With rVV10, we obtain for C8H10FNO (space group P-1) an isotropic shear modulus μ (Hill approximation) of 6.79 GPa, an aggregate Young's modulus Y (VRH) of 17.67 GPa and a νH of 0.301.

Calculations on LaPdCuLi intermetallic (space group R3m) with HSE06 yield a density of electronic states g(E) within roughly 0.2 eV on either side of the Fermi level of 0.397 states/eV per atom and a mean Fermi speed of 5.362 10⁵ m/s.

Calculations on CaNi3Sn4O12 (space group Im-3) with PBE+U yield a largest single-site spin moment (m_max) of 1.790 Bohr magnetons.

Calculations on WTe2 (space group P63/mmc) with SevenNet-l3i5 (machine-learned potential) (remark: doubtful: it includes the strain energy of another functional's geometry) yield a formation energy per atom of -0.07 eV per atom. Measurements on WTe2 (Pmn21) find a formation enthalpy of -38 kJ/mol (single crystal, 298.15 K, fluorine combustion calorimetry).

Calculations on FeTeCl7 (space group P1) with LDA yield a calculated E_gap of 1.04 eV.

Calculations on CdAt2 (space group I-42d) with HSE06 yield a density of 6.032 g cm⁻³, an average nearest-neighbour interatomic distance of 2.905 Å, a cell length a of 6.849 Å, a lattice constant c of 12.50 Å and a Cd-site bond length averaged over the 4 nearest neighbours of 2.905 Å.

Calculations on Ga2BeSiN4 (space group I-42m) with DD-r²SCANH yield a calculated E_gap of 5.37 eV.

Calculations on NiCo2HfO6 (nickel cobalt hafnium oxide) (space group R3) (+2.4% biaxial strain in the (0001) plane) with HSE06 yield a calculated E_gap of 2.83 eV.

With r²SCAN, we obtain for PtPdSi2 (platinum palladium silicide) (space group P21/m) (+1.2% biaxial strain in the (010) plane) a cell length a of 5.646 Å, a lattice parameter b of 3.510 Å, a lattice constant c of 6.097 Å, a density of 9.833 g cm⁻³, an average nearest-neighbour interatomic distance of 2.438 Å and a shortest center-to-vertex distance in the Pd coordination polyhedron of 2.435 Å.

With LDA, we obtain for δ′-niobium mononitride (at 1.5 GPa, started as NiAs type) (remark: doubtful: it includes the strain energy of another functional's geometry) an enthalpy with the P63/mmc phase taken as zero of -39.23 meV atom⁻¹.

Calculations on HgZnCdMgTe4 (space group Pmm2) with HSE06 yield a calculated E_gap of 1.55 eV.

Calculations on B2 RuV (space group Pm-3m) (+2.4% uniaxial strain along [111]) with LDA yield a volume per atom of 13.0 Å^3/atom. Experiment gives unstrained RuV (Pm-3m) a volume of 13.37 Å³/atom (diffraction).

Calculations on Ti2SiCrC4 (space group P3m1) with PBEsol yield a polycrystalline shear wave velocity of 3.841 km s⁻¹ and a θD from elastic constants of 568.2 K.

With r²SCAN+D3(BJ), we obtain for rhombohedral elemental bismuth (+2.25% shear strain between [1-100] and [11-20]) (remark: doubtful: the k-mesh, or the interpolation on it, may be too coarse) a density of electronic states g(E) within roughly 0.2 eV on either side of the Fermi level of 0.076 states/eV per atom.

With r²SCAN, we obtain for Mn3WO6 (space group R-3) (-0.5% uniaxial strain along [11-20]) (remark: not the ground state) a largest single-site spin moment (m_max) of 4.492 Bohr magnetons, a strain energy Es of 0.138 meV atom⁻¹ and a stress along the uniaxial loading direction (positive for tension) of -0.677 GPa. When unstrained Mn3WO6 (Ni3TeO6-type, R3) is measured, the ordered moment is 4.4 μB (for Mn, 5 K, neutron powder diffraction).

With r²SCAN+rVV10, we obtain for MnSe (space group P-3m1) (+2% biaxial strain in the (0001) plane, other dimensions held) an onset energy of strong light absorption (abs. coeff. 10/μm) of 2.526 eV, a reflectivity R(λ = 589 nm) of 24.81 %, a RI at 589 nm of 2.980, an extinction coefficient at 589 nm of 0.115, a RI at 193 nm of 2.299 and an extinction coefficient at 193 nm of 1.665. Experimentally, unstrained MnSe (Fm-3m) has a refractive index of 3.12 (at 589 nm).

Calculations on PbSn4Te5 (lead tin telluride) (space group R-3m) with HSE06 yield a calculated E_gap of 0.41 eV.

Calculations on Al2Zn2S2Se3 (space group P-3m1) with PET-MAD-S 1.6+D3(BJ) (machine-learned potential) yield a volume per atom of 20.9 Å^3/atom.

With HSE06, we obtain for alpha-BFO (+1% biaxial strain in the (11-20) plane) a volume per atom of 12.7 Å^3/atom. Experimentally, unstrained BiFeO3 (R3c) has a volume of 12.47 Å³/atom (295 K, diffraction).

With PBEsol, we obtain for WMo2CrC4 (tungsten molybdenum chromium carbide) (space group Imm2) (Imm2 order with 44% unlike pairs) a density of electronic states g(E) within roughly 0.4 eV on either side of the Fermi level of 0.260 states/eV per atom and a relative energy E_rel (reference: Amm2 ordering) of -0.037 meV atom⁻¹.

Calculations on C10H18Br2N4Te2Sn (space group P-1) with rVV10 yield a volume per atom of 12.2 Å^3/atom.

With r²SCAN, we obtain for SrZnBiF (strontium zinc bismuth fluoride) (space group P4/nmm) (+1% biaxial strain in the (001) plane) a calculated E_gap of 0.00 eV.

Calculations on In4K4As3P (space group P1) with HSE06 yield a formation energy per atom of -0.49 eV per atom.

Calculations on GaAl6P7 (space group R3m) with r²SCAN yield an electron effective mass m* of 0.33 mₑ.